First-principles data

Q: What does DFT (PBE) give for intermetallic LaThIr2 (Pmmn)?
A: The cell volume per atom is 23.9 Å^3/atom.

Task: estimate the r²SCAN+rVV10 result for MoRe2Se4 (P-1).
Answer: cell volume per atom 21.1 Å^3/atom

Task: estimate the r²SCAN+rVV10 result for Bi2O2S (Pnnm).
Answer: cell volume per atom 17.6 Å^3/atom

Task: estimate the r2SCAN meta-GGA result for CsSb2F7 (C2/c).
Answer: cell volume per atom 18.3 Å^3/atom
When CsSb2F7 (C2/c) is measured, the volume is 18.58 Å³/atom (diffraction).

Task: estimate the r2SCAN meta-GGA result for LaNiBi2 (P4/nmm).
Answer: cell volume per atom 26.3 Å^3/atom

Q: What does r2SCAN meta-GGA give for Sm2MgCF4 (R-3m)?
A: The cell volume per atom is 13.8 Å^3/atom.

Q: What does r²SCAN+rVV10 give for chromous chloride (CrCl2) (P21/c)?
A: The cell volume per atom is 22.1 Å^3/atom.
Experiment gives CrCl2 (Pnnm) a volume of 23.00 Å³/atom (diffraction).

Q: What does r²SCAN+rVV10 give for Cs2PbB6O12 (R-3)?
A: The cell volume per atom is 13.4 Å^3/atom.

Task: estimate the r2SCAN meta-GGA result for the lanthanum copper germanide LaCuGe (P63/mmc).
Answer: cell volume per atom 22.0 Å^3/atom

Q: What does DFT (PBE) give for intermetallic CsIrPb4 (P4/nbm)?
A: The cell volume per atom is 35.7 Å^3/atom.

Q: What does r²SCAN+rVV10 give for MgCd2I6 (P-31m)?
A: The cell volume per atom is 35.4 Å^3/atom.

Q: What does r²SCAN+rVV10 give for ytterbium (Yb) (Fm-3m)?
A: The cell volume per atom is 34.0 Å^3/atom.
In experiments on Yb (P63/mmc), the volume is 41.63 Å³/atom (diffraction).

Task: estimate the DFT (PBE) result for intermetallic Lu2Ru (I4/mcm).
Answer: cell volume per atom 22.8 Å^3/atom

Task: estimate the r2SCAN meta-GGA result for Sr3O(CO4) (Pnma) (nonmagnetic calculation).
Answer: cell volume per atom 13.5 Å^3/atom

Q: What does r²SCAN+rVV10 give for Na2B3N3Se (P321)?
A: The cell volume per atom is 14.5 Å^3/atom.

Task: estimate the r2SCAN meta-GGA result for Na2ThH6 (P-62m).
Answer: cell volume per atom 12.0 Å^3/atom

Task: estimate the r2SCAN meta-GGA result for intermetallic LiMgRhSn (F-43m).
Answer: cell volume per atom 16.2 Å^3/atom

Task: estimate the r²SCAN+rVV10 result for the zirconium thallium nitride Zr2Tl2N (P-3m1).
Answer: cell volume per atom 19.1 Å^3/atom

Q: What does r2SCAN meta-GGA give for intermetallic UAuBi2 (P4/nmm)?
A: The cell volume per atom is 26.8 Å^3/atom.

Q: What does DFT (PBE) give for intermetallic Cs2Ba5Au11Sn2 (R-3m)?
A: The cell volume per atom is 32.9 Å^3/atom.

Task: estimate the DFT (PBE) result for HfFeSb (F-43m).
Answer: cell volume per atom 19.2 Å^3/atom

Task: estimate the r2SCAN meta-GGA result for intermetallic RhInSn (Fmmm).
Answer: cell volume per atom 19.8 Å^3/atom

Task: estimate the r2SCAN meta-GGA result for CeOSe (P4/nmm).
Answer: cell volume per atom 18.1 Å^3/atom

Task: estimate the r2SCAN meta-GGA result for intermetallic PtPb2 (I4/mcm).
Answer: cell volume per atom 23.8 Å^3/atom

Q: What does r2SCAN meta-GGA give for Mg2Zr4C5 (P-3m1)?
A: The cell volume per atom is 13.2 Å^3/atom.

Task: estimate the r²SCAN+rVV10 result for intermetallic Ra2PdAg (Fm-3m).
Answer: cell volume per atom 32.7 Å^3/atom

Q: What does r2SCAN meta-GGA give for ordered Rb0.5K0.5AlGe (R3m)?
A: The cell volume per atom is 33.3 Å^3/atom.

Task: estimate the DFT (PBE) result for the potassium tantalum selenide KTa2Se4 (P-6m2).
Answer: cell volume per atom 25.9 Å^3/atom

Q: What does r2SCAN meta-GGA give for rock salt neptunium monoarsenide?
A: The cell volume per atom is 26.1 Å^3/atom.
In experiments on NpAs (Fm-3m), the volume is 24.67 Å³/atom (diffraction).

Q: What does r2SCAN meta-GGA give for ordered In0.25Al0.75N (Pm)?
A: The cell volume per atom is 11.6 Å^3/atom.

Task: estimate the r2SCAN meta-GGA result for the bismuth cadmium indium oxide BiCd2InO6 (R3).
Answer: cell volume per atom 13.6 Å^3/atom

Task: estimate the vdW-DF3-opt2 result for ZrP2S6 (P42/m).
Answer: cell volume per atom 23.4 Å^3/atom